DFT results

Formula & Symmetry & Case & Method & Theoretical bandgap [eV] & expt. \\
\hline
tetragonal ordered In₀.₂₅Ga₀.₇₅P & P4̄m2 & - & PBEsol & 1.3 & - \\
InBN2 & P-4m2 & - & AM05 & 0.9 & - \\
cubic sodium selenide & Fm3̄m & same cell size and shape as Na₂S & HSE06 & 3.4 & - \\
α-CsCl & Pm-3m & - & HSE06 & 6.6 & band gap = 8.3 eV \\